Computed values

Q: What does HSE06 hybrid DFT give for Pb6SSe4Te in P3m1 (+1.2% biaxial strain in the (0001) plane)?
A: The volume is 30.0 Å³ per atom.

Task: estimate the DFT (PBEsol) result for monoclinic intermetallic Cu$_3$Rh$_2$PtNi$_2$ in Cm.
Answer: volume 12.2 Å³ per atom

Q: What does DFT (PBEsol) give for orthorhombic intermetallic CaCu$_3$PdZn$_2$ in Fmm2?
A: The volume is 14.8 Å³ per atom.

Q: What does DFT (PBEsol) give for Al4NbC5 in I4/m?
A: The volume is 9.9 Å³ per atom.

Task: estimate the SG4 result for HgScAu in Cmcm.
Answer: volume 19.3 Å³ per atom

Q: What does HSE06 hybrid DFT give for tetragonal intermetallic ZrGaAl$_2$ in P4/mmm?
A: The volume is 17.0 Å³ per atom.

Q: What does HSE06+D3(BJ) give for triclinic C$_3$S$_8$ in P$\bar{1}$ (at 1.5 gigapascals)?
A: The volume is 18.3 Å³ per atom.
Experiment gives C3S8 (P-1) at ambient pressure a volume of 20.98 Å³/atom (diffraction).

Task: estimate the SevenNet-0 (machine-learned potential) result for UCu2P2O10 in C2/m (+2% biaxial strain in the (010) plane).
Answer: volume 14.0 Å³ per atom

Task: estimate the r2SCAN meta-GGA result for cubic intermetallic HfLi$_4$Zn in F$\bar{4}$3m.
Answer: volume 16.0 Å³ per atom

Task: estimate the SCAN+rVV10 result for GeAs4STe6 in P-3m1.
Answer: volume 26.4 Å³ per atom

Q: What does PET-MAD-S 1.6 (machine-learned potential) give for vacancy-ordered double perovskite caesium hexachloroplatinate (under uniaxial strain of -0.8% in the [110] direction)?
A: The volume is 30.6 Å³ per atom.
Experimentally, unstrained Cs2PtCl6 (Fm-3m) has a volume of 29.35 Å³/atom (diffraction).

Task: estimate the PET-OMAD-S (machine-learned potential) result for tetragonal intermetallic V$_2$Ir$_3$Cd in P4/mmm.
Answer: volume 14.4 Å³ per atom

Task: estimate the rVV10 result for orthorhombic SnClF$_3$ in Cmcm (at 4 gigapascals).
Answer: volume 16.2 Å³ per atom

Task: estimate the DFT-LDA result for monoclinic GePSe in C2/m.
Answer: volume 22.0 Å³ per atom

Task: estimate the SevenNet-0 (machine-learned potential) result for rhombohedral ordered Mg$_{0.2}$Hg$_{0.8}$S$_{0.4}$Se$_{0.6}$ in R3m ((0001)-plane biaxial strain: -1.5%).
Answer: volume 28.0 Å³ per atom

Q: What does r2SCAN meta-GGA give for rhombohedral LiCr$_2$IO$_6$ in R3?
A: The volume is 10.8 Å³ per atom.

Q: What does r2SCAN+D3(BJ) give for 3R-molybdenum(IV) selenide in R3m (under uniaxial strain of +2% in the [0001] direction)?
A: The volume is 20.8 Å³ per atom.

Q: What does MACE-MPA-0 (machine-learned potential) give for triclinic RbCrSnSe$_4$ (rubidium chromium tin selenide) in P1?
A: The volume is 30.2 Å³ per atom.

Task: estimate the r2SCAN meta-GGA result for RhSn in Pnma.
Answer: volume 18.8 Å³ per atom
Measurements on RhSn (P213) find a volume of 16.90 Å³/atom (diffraction).

Q: What does r2SCAN meta-GGA give for Hf3Zr3N2 in R32 (at 9 GPa)?
A: The volume is 16.8 Å³ per atom.

Q: What does vdW-DF2 give for trigonal Ca$_2$TeF$_2$ in P$\bar{3}$m1 ((11$\bar{2}$0)-plane biaxial strain: -1%)?
A: The volume is 22.0 Å³ per atom.

Task: estimate the HSEsol result for L21 TiFe$_2$Si.
Answer: volume 10.9 Å³ per atom

Q: What does r2SCAN meta-GGA give for monoclinic MoSnPtTe$_6$ (molybdenum tin platinum telluride) in Cm?
A: The volume is 28.9 Å³ per atom.

Q: What does r2SCAN meta-GGA give for orthorhombic intermetallic TiNbNi$_2$Al$_4$ in Pmm2?
A: The volume is 14.3 Å³ per atom.

Q: What does r2SCAN+rVV10 give for monoclinic NbP$_2$ (niobium diphosphide) in C2/m ((010)-plane biaxial strain: -3%)?
A: The volume is 15.4 Å³ per atom.

Q: What does r2SCAN meta-GGA give for tetragonal ordered Ba$_{0.5}$Sr$_{0.5}$Cl$_2$ in P4/mmm ((110)-plane biaxial strain: +2.4%)?
A: The volume is 31.7 Å³ per atom.

Task: estimate the PET-OMAD-S (machine-learned potential) result for tetragonal intermetallic VRh$_8$ in I4/mmm (at 9 gigapascals).
Answer: volume 13.0 Å³ per atom

Q: What does TPSS give for O3-NaScO$_2$?
A: The volume is 11.9 Å³ per atom.
In the lab, NaScO2 (R-3m) shows a volume of 11.77 Å³/atom (diffraction).

Q: What does r2SCAN meta-GGA give for trigonal AcRuCoO$_6$ (actinium ruthenium cobalt oxide) in P312 ((10$\bar{1}$0)-plane biaxial strain: -2%)?
A: The volume is 12.8 Å³ per atom.

Task: estimate the HSE06 hybrid DFT result for orthorhombic Hf$_2$PdN (hafnium palladium nitride) in Cmcm.
Answer: volume 15.0 Å³ per atom

Task: estimate the DFT (PBEsol) result for tetragonal EuZnSbF in P4/nmm.
Answer: volume 20.3 Å³ per atom

Task: estimate the PET-OMAD-S (machine-learned potential) result for hcp Cd in P63/mmc (at 1.5 GPa).
Answer: volume 20.4 Å³ per atom
As measured, Cd (P63/mmc) at ambient pressure has a volume of 21.59 Å³/atom (diffraction).